r²SCAN gives ilmenite-type MnSnO3 (R-3) a lattice constant a of 5.370 Å, a lattice constant c of 14.49 Å, a density of 6.101 g/cm³ and a mean distance to the nearest neighbour of 2.062 Å. When MnSnO3 (R-3) is measured, a = 5.359, c = 14.505 Å (diffraction).

PBE predicts that ordered CoGe0.625Si0.375 (R3, No. 146) (P = 3 GPa) has a lattice constant a of 6.399 Å, a lattice constant c of 15.78 Å, a density of 8.180 g/cm³, a mean distance to the nearest neighbour of 2.335 Å, a shortest distance from Co to its first shell of neighbours of 2.313 Å and a longest distance from Co to its first shell of neighbours of 2.877 Å.

PBEsol gives RuCoNi intermetallic (Cm, No. 8) a lattice constant a of 10.97 Å, a lattice constant b of 2.545 Å, a lattice constant c of 5.055 Å, a density of 10.56 g/cm³, a mean distance to the nearest neighbour of 2.484 Å and a β of the conventional cell of 103.0 °.

PBEsol predicts that Cu1 I1 In1 P1 (I2_12_12_1, No. 24) (+1.5% (100) biaxial strain) has a lattice constant a of 5.635 Å, a lattice constant b of 6.100 Å, a lattice constant c of 12.37 Å, a density of 5.253 g/cm³, a mean distance to the nearest neighbour of 2.426 Å and a shortest distance from I to its first shell of neighbours of 2.743 Å.

PBEsol predicts that Ge2 Na1 O6 Y1 (P4/mmm, No. 123) (P = 8 GPa) has a lattice constant a of 3.677 Å, a lattice constant c of 7.450 Å, a density of 5.821 g/cm³, a mean distance to the nearest neighbour of 1.985 Å, a shortest distance from Na to its first shell of neighbours of 2.600 Å and a longest distance from Na to its first shell of neighbours of 2.762 Å.

PBEsol predicts that Al1 As2 Ga3 N2 (Cmm2, No. 35) (-2% (001) biaxial strain) has a lattice constant a of 6.971 Å, a lattice constant b of 7.045 Å, a lattice constant c of 5.191 Å, a density of 5.393 g/cm³, a mean distance to the nearest neighbour of 2.086 Å and a shortest distance from N to its first shell of neighbours of 1.943 Å.

PBE+D3(BJ) predicts that Ta2WReS8 (Pmm2) (-1% biaxial strain in the (010) plane) has a lattice constant a of 3.174 Å, a lattice constant b of 12.05 Å, a lattice constant c of 5.504 Å, a density of 7.798 g/cm³, a mean distance to the nearest neighbour of 2.407 Å and a shortest distance from Ta to its first shell of neighbours of 2.432 Å.

r²SCAN gives ordered Hf0.75Zr0.25O2 (Amm2, No. 38) (uniaxially strained by -2% along [001]) a lattice constant a of 3.580 Å, a lattice constant b of 7.157 Å, a lattice constant c of 10.17 Å, a density of 9.623 g/cm³, a mean distance to the nearest neighbour of 2.064 Å and a shortest distance from Zr to its first shell of neighbours of 2.077 Å.